* Be2TcN3 (space group P63/mmc): r2SCAN E_form -0.83 eV per atom
* half-Heusler MgNiSb: r2SCAN calculated density 6.19 g cm⁻³, formation energy ΔEcp relative to the most competing phases -50 meV per atom, atomisation energy per atom 3.41 eV per atom, DOS at the Fermi level 0.48 per eV per atom
* EuMgPBr (space group R-3m): r2SCAN+rVV10 calculated minimum direct energy gap 0.22 eV
* Pa2NiSbP (space group P63/mmc): r2SCAN calculated band gap 0.00 eV
* LaLuPt2 (space group Cmcm): r2SCAN E_form -1.29 eV per atom
* CsMnO4 (space group Pnma): r2SCAN+U volume per atom 19.1 Å^3/atom; vs experiment: volume = 19.32 Å³/atom (diffraction)
* AgBaNO5 (space group Cmcm): a learned potential, harmonic, on a structure that the potential relaxed and DFT didn't MLIP-predicted lowest ω_opt(Γ) (< 0 if imaginary) -75 cm^-1, maximum phonon frequency at Γ from a machine-learned interatomic potential (no NAC) 1445 cm^-1, lowest phonon frequency at cell-doubling wavevectors from a machine-learning potential (negative if imaginary) -75 cm^-1, most negative phonon frequency (MLIP, 0 if no imaginary modes) -75 cm^-1, upper limit of the phonon spectrum predicted by an ML potential 1489 cm^-1
* PtAu7In2 (space group Cmmm), spin-restricted: r2SCAN volume per atom 17.9 Å^3/atom